First-principles data

SnSi2O6 (C2, #5) was studied in PBE0@PBE, where its theoretical smallest direct gap equals 6.213 eV.
Within MS2, AlGaB2N4 (Amm2, #38) is found to have a theoretical smallest direct gap of 3.570 eV.
diamond cubic Si (Fd-3m) was studied in GW (G0W0 from PBE), where its theoretical smallest direct gap equals 3.167 eV. In experiments on Si (Fd-3m), the smallest direct gap is 3.4 eV (300 K).
InGaAlAs3 (Imm2) (+1.5% biaxial strain in the (100) plane) was studied in TPSS, where its theoretical smallest direct gap equals 0.224 eV.
LaCuNCl (R3m) was studied in revPBE, where its theoretical smallest direct gap equals 2.317 eV.
Within RPBE, sodium lithium phosphide (Na3Li3P2) (P3m1, #156) is found to have a theoretical smallest direct gap of 1.008 eV.
cesium oxide (Cs2O) (P6_3/mmc, #194) was studied in PBEsol+D3(BJ) (remark: doubtful: it relaxed to a cell whose proportions differ from the given one's by over 8%), where its theoretical smallest direct gap equals 1.621 eV. Measurements on Cs2O (R-3m) find a smallest direct gap of 2.2 eV (powder, 4.2 K, optical absorption).
Mg2Cd3S4Te (I-4m2) was studied in GGA-PBEsol, where its theoretical smallest direct gap equals 0.959 eV.
Within HSE06@PBE, calcium iodide (CaI2) (P4_2/mnm, #136) is found to have a theoretical smallest direct gap of 4.585 eV.
magnesium cadmium zinc oxide (MgCdZnO3) (P2_1, #4) (-1.5% biaxial strain in the (001) plane) was studied in r²SCAN, where its theoretical smallest direct gap equals 1.407 eV.
YInGeSiO7 (P1) (+1% biaxial strain in the (001) plane) was studied in GGA-PBEsol, where its theoretical smallest direct gap equals 2.908 eV.
Within LDA, indium aluminum phosphide (In5AlP6) (Pm, #6) (+0.5% biaxial strain in the (001) plane) is found to have a theoretical smallest direct gap of 0.497 eV.
Within HSE06, cadmium mercury zinc selenide (CdHg3Zn2Se6) (P3m1, #156) is found to have a theoretical smallest direct gap of 0.604 eV.
Within HSE06@PBE, a two-dimensional crystal of W2Mo2Se3STe4 (+1% biaxial strain in its plane) is found to have a theoretical smallest direct gap of 1.631 eV.
antifluorite Li2Te (Fm-3m) (-1.5% uniaxial strain along [001]) was studied in GW (G0W0 from PBE), where its theoretical smallest direct gap equals 4.680 eV.
cubic BaTiO3 (Pm-3m) (+2% biaxial strain in the (111) plane) was studied in LDA, where its theoretical smallest direct gap equals 1.569 eV. As measured, unstrained BaTiO3 (Pm-3m) has a band gap of 3.41 eV (thermal gap from high-temperature equilibrium conductivity (above 600 C), conductivity minimum vs PO2).
calcium fluoride (CaF2) (Pmc2_1, #26) was studied in HSE06@PBE, where its theoretical smallest direct gap equals 8.972 eV. Measurements on CaF2 (fluorite, Fm-3m) find a smallest direct gap of 11.7 eV (single crystal, Γ15-Γ1 interband transition, above exciton peak, reflection spectra).
Within SCAN, HfGe4SiN8 (R3m, #160) (+1.6% biaxial strain in the (10-10) plane, other dimensions held) is found to have a theoretical smallest direct gap of 1.876 eV.
Within PBE0@PBE, NaCl-type SrSe is found to have a theoretical smallest direct gap of 4.440 eV. In experiments on it, the smallest direct gap is 4.47 eV (NaCl type, single crystal, 2 K, direct gap at X point).
Ca2SbH (P-6m2, #187) (at 6 GPa) was studied in HSE06@PBE, where its theoretical smallest direct gap equals 2.504 eV.
Within GW (G0W0 from LDA), Cd3SSe2 (P3m1) is found to have a theoretical smallest direct gap of 1.000 eV.
Within PBE+D3, tetragonal LaOF (P4/nmm) (-3.6% uniaxial strain along [110], other dimensions held) is found to have a theoretical smallest direct gap of 4.628 eV.
Within PBEsol+D3(BJ), Sn4S7Se (Cm, #8) (+3% biaxial strain in the (100) plane) is found to have a theoretical smallest direct gap of 0.684 eV.
CdSnO3 (C2/m) (+1.6% biaxial strain in the (100) plane) was studied in HSE06@PBE, where its theoretical smallest direct gap equals 2.299 eV. In experiments on unstrained CdSnO3 (Pnma), the optical gap is 3.0 eV (at an unstated temperature).
lead oxide (PbO) (Pmn2_1, #31) (-1.6% biaxial strain in the (010) plane) was studied in GLLB-SC, where its theoretical smallest direct gap equals 3.290 eV. Measurements on unstrained PbO (P4/nmm) find a smallest direct gap of 2.84 eV (300 K, optical absorption).
Ga3P2As (P3m1, #156) (+1.5% shear strain between [11-20] and [0001]) was studied in HSE06@PBE, where its theoretical smallest direct gap equals 2.087 eV.
lanthanum aluminum oxide (LaAlO3) (I4/mcm, #140) (+1% biaxial strain in the (001) plane) was studied in GGA-PBE, where its theoretical smallest direct gap equals 3.799 eV. Measurements on unstrained LaAlO3 (R-3c) find a band gap of 5.6 eV (single crystal, optical measurement).
Within GGA-PBEsol, aluminum gallium phosphide (Al3GaP4) (Cm, #8) (+1.2% uniaxial strain along [010]) is found to have a theoretical smallest direct gap of 1.524 eV.
Sn2GeSiO8 (Cmmm, #65) (-1% biaxial strain in the (010) plane) was studied in WC, where its theoretical smallest direct gap equals 1.659 eV.
SrAl2ZrO6 (R32) was studied in HSE06, where its theoretical smallest direct gap equals 5.156 eV.
zinc-blende PbTe was studied in HSE06, where its theoretical smallest direct gap equals 1.657 eV. In experiments on PbTe (rocksalt, Fm-3m), the smallest direct gap is 0.32 eV (300 K).
Within GGA-PBE, indium gallium phosphide (In2Ga5P7) (R3m, #160) (+0.75% biaxial strain in the (0001) plane) is found to have a theoretical smallest direct gap of 0.750 eV.